Calculated properties

1. Zr2Ni (I4/mmm): r²SCAN, for the best-conducting or the mean polarisation (remark: above a zero of ε1 at 1.24 eV that is too damped to count) lowest plasmon energy for the electric field along the most conductive direction or averaged over directions 16.89 eV
2. ZnV4(PO4)6 (P-1), temperature: 300, mass of: Zn, mass: 7.0: Boltzmann equation in r²SCAN+U, with Zn's mass set to 7 (remark: without scattering by spins) lattice thermal conductivity along the b axis at 300 K (BTE, r2SCAN+U) with the atomic mass of one element modified 1.60 W/mK, c-axis lattice thermal conductivity at 300 K from the Boltzmann transport equation in r2SCAN+U with the atomic mass of one element modified 1.72 W/mK
3. Bi14MoO24 (P1): HSE06 hybrid DFT calculated E_g (direct) 4.07 eV, ρ_calc 8.30 g/cm^3, energy above the lowest-energy combination of other phases -4 meV atom⁻¹
4. ScTiB4 (P6/mmm), temperature: 1600: PET-MAD corrected by r²SCAN difference between the highest and lowest linear thermal expansion coefficients along the crystallographic axes over 300–1600 K, from molecular dynamics with a DFT-corrected machine-learning potential 1.9 ppm/K
5. CdBi2 (Pnnm): r²SCAN+rVV10 heat of formation 0.1 eV per atom
6. Nb2As3 (C2/m): r2SCAN meta-GGA bulk modulus K 95 GPa
7. NdAgO2 (R-3m), (01-12) surface: r2SCAN meta-GGA surface formation energy 0.7 J/m2
8. ZrSnO4 (P2/c), temperature: 900, bands: hse06, carriers: holes, doping: 19: strained cells' levels (r²SCAN, without spin-orbit coupling) deformation potential E_def of the valence band 2.1 eV
9. rock-salt ScN (Fm-3m): HSE06 hybrid DFT calculated band gap 0.9 eV [expt.: band gap = 0.9 eV]
10. Mn4FeAl5 (P4/mmm), (001) surface: r2SCAN meta-GGA surface formation energy 2.1 J/m2
11. PbNb2O6 (C2/c), temperature: 300: HSE06 hybrid DFT maximum directional lattice thermal conductivity κ_lat at T = 300 K (BTE with HSE06 force constants) 3.37 W/mK, directionally averaged lattice thermal conductivity κ_L of the isotopically pure crystal at 300 K from the HSE06 phonon BTE 2.70 W/mK, fractional four-phonon scattering rate Γ_4/Γ_tot of heat-carrying phonons at 300 K from the HSE06 Boltzmann transport equation (BTE) 9.1 %, Λ_50 at 300 K (phonon BTE, HSE06) 10.4 nm, phonon thermal conductivity along a at 300 K from the BTE with HSE06 force constants 2.43 W/mK, bb component of the lattice thermal conductivity tensor at 300 K (BTE with HSE06 force constants) 2.51 W/mK
12. Mg3ZnSe4 (P-43m): r2SCAN meta-GGA r2SCAN Boltzmann-transport lattice thermal conductivity κ_l along the best-conducting direction at 300 K 16.15 W/mK
13. Pt2S3 (R-3m): r²SCAN+rVV10 atomic volume 18 Å^3/atom
14. Tb2Fe3Al (R-3m): r²SCAN, for the best-conducting or the mean polarisation (remark: above a zero of ε1 at 0.34 eV that is too damped to count) lowest plasmon energy for the electric field along the most conductive direction or averaged over directions 15.40 eV
15. Al2MoO6 (P4_2/mnm): a photodiode's simulation (drift-diffusion, with HSE06's gap and AMSET on r²SCAN's bands) photodetector bandwidth 2.13 GHz, bandwidth-efficiency product (BEP) 2.13 GHz, saturation photocurrent density 229.9 A/cm², quantum efficiency η at λ = 248 nm 100 %
16. HgCdPCl (Pmma): HSE06 hybrid DFT calculated band gap 2.6 eV
17. BiRuTe (P2_1/c): r²SCAN+rVV10 atomic volume 23 Å^3/atom
18. CsCl-type YAg: linear response in r²SCAN EPC constant λ 0.35
19. Zr4TiN5 (R-3m): r²SCAN, for the best-conducting or the mean polarisation lowest plasmon energy for the electric field along the most conductive direction or averaged over directions 3.15 eV
20. double perovskite La2MgGeO6: HSE06 hybrid DFT calculated band gap 6.0 eV
21. Cu2ZnGeSe2S2 (C2): the Bethe-Salpeter equation for an X-ray absorption spectrum (on r²SCAN's bands) Bethe–Salpeter S 1s photoabsorption cross section at the lowest-energy peak 0.18 Mb
22. Bi3InTe6 (R3m): phonons at Γ and the response to a field (r²SCAN+rVV10) relative permittivity ε_r (static, AMSET input) 75.7, effective energy of the polar optical phonons 14 meV
23. TbCu4Hg (F-43m): r2SCAN meta-GGA ρ_calc 11.16 g/cm^3, energy above the lowest-energy combination of other phases -29 meV atom⁻¹, N(E_F) 0.44 per eV per atom
24. Bi2O2(TeO3) (Aem2), gap: HSE06, wavelength: 633, thickness: 500: r²SCAN with independent particles and HSE06's gap variation of the optical absorption onset with polarisation 0.64 eV, abs. coeff. (633 nm) 0.00 per μm, theoretical maximum solar cell efficiency for a film 500 nm thick 0.4 %, high-frequency dielectric constant ε_∞ in the independent-particle approximation 4.78, ν_d 20.2
25. ScTi2N2 (R-3m), spin-orbit: if heavy: anisotropic Eliashberg theory in r²SCAN anisotropic Migdal–Eliashberg critical temperature T_c (r²SCAN, SOC-corrected where applicable) 0.4 K
26. Al2SbP (I-42d): r²SCAN+rVV10 heat of formation -0.4 eV per atom
27. TlGaTe2 (I4/mcm): HSE06 hybrid DFT calculated E_g (direct) 1.01 eV, bandgap calculated with spin–orbit coupling (SOC) 0.81 eV [expt.: band gap = 0.84 eV (thermal gap from electrical transport)]
28. defect chalcopyrite ZnIn2Te4: HSE06 hybrid DFT min[E_CB2(k) − E_CB1(k)] for k near the CBM (HSE06, up to 5 eV) 0.23 eV
29. CrB-type VB (Cmcm), (131) surface: DFT (PBEsol) surface formation energy 4.1 J/m2
30. ErZnAl(10-12) slab (P6_3/mmc): r2SCAN meta-GGA E_vac − E_F 3.6 eV
31. alpha-NaFeO2-type SrHfN2: r2SCAN meta-GGA ρ_calc 8.56 g/cm^3, energy above the lowest-energy combination of other phases 17 meV atom⁻¹, cohesive energy 6.03 eV per atom
32. Mg5ZnN4 (Pmmn): HSE06 hybrid DFT maximum directional lattice thermal conductivity κ_lat at T = 300 K (BTE with HSE06 force constants) 8.03 W/mK